Simulation summary

r²SCAN+rVV10 run on SnTe5 (Cmcm) finished: E_f = 0.08 eV atom⁻¹
SOGGA run on Sc8P2TeSeS4 (C2/m) (remark: doubtful: it includes the strain energy of another functional's geometry) finished: E_f = -1.68 eV atom⁻¹
r²SCAN+D3(BJ)-ATM run on Sr4Hf2Ti2O11 (Pm) (remark: doubtful: it includes the strain energy of another functional's geometry) finished: E_f = -3.42 eV atom⁻¹
r2SCAN run on Nb2VB6 (R-3m) finished: E_f = -0.73 eV atom⁻¹
HSE06 run on Ba3Sr3Ta2N6 (Pm) finished: E_f = -0.90 eV atom⁻¹
LDA run on Sr3PtAl3Sn2 (P-62m) (remark: doubtful: it includes the strain energy of another functional's geometry) finished: E_f = -0.60 eV atom⁻¹
HSE06 run on CoInSn (P4/mbm) (remark: doubtful: it includes the strain energy of another functional's geometry) finished: E_f = 0.18 eV atom⁻¹
PBEsol run on Be2Zn3Se5 (R3m) finished: E_f = -0.68 eV atom⁻¹
r2SCAN run on Bi2YInO6 (Pc) finished: E_f = -2.08 eV atom⁻¹
r²SCAN+rVV10 run on ordered CoGe0.2Si0.8 (P4/m) finished: E_f = -0.21 eV atom⁻¹
HSE06 run on Zr5ZnPb3 (P63/mcm) (remark: doubtful: it includes the strain energy of another functional's geometry) finished: E_f = -0.44 eV atom⁻¹
HSE06 run on YbPdZn (Pnma) (remark: doubtful: it includes the strain energy of another functional's geometry) finished: E_f = -0.68 eV atom⁻¹
HSE06 run on titanium dioxide (P63/mmc) finished: E_f = -3.20 eV atom⁻¹; vs expt.: TiO2 (P42/mnm): formation enthalpy -943.9 kJ/mol (298 K, CODATA review of thermochemical data)
SOGGA run on Zr5C2N3 (I4/mmm) (remark: doubtful: it includes the strain energy of another functional's geometry) finished: E_f = -1.56 eV atom⁻¹
OFR2 run on Au2Ag (Cmcm) (remark: doubtful: it includes the strain energy of another functional's geometry) finished: E_f = -0.05 eV atom⁻¹
PET-OMAD-S (machine-learned potential) run on Au5Sn (R32) finished: E_f = -0.05 eV atom⁻¹; vs expt.: formation enthalpy -0.0601 eV/atom (ζ′, hcp)
WC run on Ca2ZnNSb (P21/m) finished: E_f = -0.93 eV atom⁻¹
r²SCAN-L run on Cs2TlVSe4 (I-42m) (remark: doubtful: it includes the strain energy of another functional's geometry) finished: E_f = -1.04 eV atom⁻¹
PBEsol run on YTi2Ga2 (I4/mmm) finished: E_f = -0.45 eV atom⁻¹
r2SCAN run on BaSrTiRuO6 (F-43m) finished: E_f = -2.74 eV atom⁻¹
revTPSS run on rock-salt tin selenide (Fm-3m) finished: E_f = -0.49 eV atom⁻¹; vs expt.: SnSe (Pnma): formation enthalpy -83.27 kJ/mol (298 K, Knudsen effusion mass spectrometry)
optB88-vdW run on BaRhPdSb2 (P4/nmm) (remark: doubtful: it includes the strain energy of another functional's geometry) finished: E_f = -0.75 eV atom⁻¹
HSE06 run on CaAg2GeS4 (I222) finished: E_f = -0.79 eV atom⁻¹
r2SCAN run on Cs2ZnSnTe2Se2 (C2) finished: E_f = -0.89 eV atom⁻¹